First-principles data

crystal; symmetry; system; theory; remark; result; expt.
Sr2PbO4; Cmce; -; DFT (PBEsol); -; formation energy from the elements -2.08 eV/atom; Sr2PbO4 (Pbam): formation enthalpy = -1565 kJ/mol (powder, 298.15 K, isoperibol solution calorimetry in 6M HCl)
BaMoSbO6; P312; -; HSE06 hybrid DFT; without LO-TO splitting; highest-frequency Γ mode without LO–TO splitting 713 cm-1; -
Mg6LaTi; P4/mmm; -; PET-OMat-S (machine-learned potential); not the ground state; formation energy from the elements 0.06 eV/atom; -
ordered In0.6Ga0.4P0.6As0.4; Imm2; -; HSE06 hybrid DFT; -; "lattice parameter a 4.099 angstrom; lattice constant b 4.099 angstrom; unit-cell parameter c 29.21 angstrom; theoretical density 4.918 g cm⁻³; mean NN distance 2.485 angstrom; shortest center-to-vertex distance in the In coordination polyhedron 2.541 angstrom"; -
AgBr3; R-3m; -; PET-MAD-S 1.6 (machine-learned potential); -; formation energy from the elements -0.35 eV/atom; -
ordered MgSe0.4Te0.6; I-4m2; -1.6% uniaxial strain along [001]; TM; -; volume 29.9 Å³ per atom; -
ZnIn4As4Se; R3m; -; PET-MAD-S 1.6 (machine-learned potential); -; formation energy from the elements -0.45 eV/atom; -
CuPS3; P42/mnm; +3.6% uniaxial strain along [001], other dimensions held; DFT (PBEsol); without LO-TO splitting; highest-frequency Γ mode without LO–TO splitting 550 cm-1; -
cubic spinel CdIn2O4; -; +1% biaxial strain in the (110) plane; r2SCAN meta-GGA; -; "minimum optical phonon frequency ω_min at the Γ point (imaginary modes negative) 84.37 cm-1; average electronic part of the relative permittivity 4.411; isotropically averaged refractive index n(λ → ∞) 2.100"; -
MnCoNi4; Pmm2; at 20 GPa; PBEsol+DMFT; -; "largest long-lived d-shell local moment in the paramagnetic state 2.866 μ_B; largest instantaneous d-shell magnetic moment 3.217 μ_B"; -
Na2SrI4; C2/m; -; PET-OMat-S+D3(BJ) (machine-learned potential); -; formation energy from the elements -1.71 eV/atom; -
ordered Mg0.5Zn0.5Y; Fm-3m; -; MACE-MPA-0 (machine-learned potential); -; volume 25.1 Å³ per atom; -